1. cubic Ba2FeRuO6 (space group #225): r2SCAN+U average volume per atom 12.9 Å^3/atom
2. CsVI3 (space group P63/mmc): HSE06+D3 average volume per atom 36.7 Å^3/atom [experiment: volume = 38.72 Å³/atom (diffraction)]
3. tetragonal HfCo8 (space group #139): r2SCAN average volume per atom 11.8 Å^3/atom
4. hexagonal NaLiBa2H6 (space group #187): r2SCAN average volume per atom 13.9 Å^3/atom
5. zinc-blende gallium antimonide: HSEsol average volume per atom 28.1 Å^3/atom
6. rhombohedral V8Ir (space group #148), spin polarization neglected: r2SCAN average volume per atom 13.2 Å^3/atom
7. trigonal Cs3Lu2Cl9 (space group #164): r2SCAN average volume per atom 32.0 Å^3/atom
8. tetragonal CsLiTe (space group #129): r2SCANh average volume per atom 35.4 Å^3/atom
9. Mo4Ni3Ga2 (space group I4/mmm): PBE average volume per atom 14.0 Å^3/atom
10. LiAuI4 (space group P21/c): optB86b-vdW average volume per atom 32.9 Å^3/atom [experiment: volume = 33.09 Å³/atom (diffraction)]
11. hexagonal Cs2KZn3As3 (space group #193): r2SCAN+rVV10 average volume per atom 28.9 Å^3/atom
12. BaTa2O6 (space group P63/mcm): PBE average volume per atom 16.0 Å^3/atom
13. monoclinic Tl3ScO3 (space group #11): r2SCAN+rVV10 average volume per atom 18.4 Å^3/atom
14. hexagonal MnRu2O6 (space group #193): r2SCAN+U average volume per atom 11.5 Å^3/atom
15. monoclinic Y2Cu5Be12 (space group #8): PBE average volume per atom 11.2 Å^3/atom
16. monoclinic RbLaAlF7 (space group #4): r2SCANh average volume per atom 14.7 Å^3/atom
17. tetragonal Sr2SnSe4 (space group #88): r2SCAN average volume per atom 36.1 Å^3/atom
18. tetragonal Re8Cu3Al8 (space group #139), spin polarization neglected: r2SCAN average volume per atom 14.3 Å^3/atom
19. tetragonal iron germanide (space group #119), spin polarization neglected: r2SCAN average volume per atom 13.8 Å^3/atom [experiment: FeGe (P213): volume = 12.89 Å³/atom (diffraction)]
20. NiCoFe2Se8 (space group P2/m): r2SCAN+rVV10 average volume per atom 17.0 Å^3/atom
21. rhombohedral Ba2CaPoO6 (space group #148): r2SCANh average volume per atom 15.7 Å^3/atom
22. V2SI2 (space group I4/mmm): r2SCAN+rVV10 average volume per atom 27.1 Å^3/atom
23. Si3O4F4 (space group I4/mcm): r2SCAN average volume per atom 16.2 Å^3/atom
24. orthorhombic UB (space group #63): PBE average volume per atom 13.7 Å^3/atom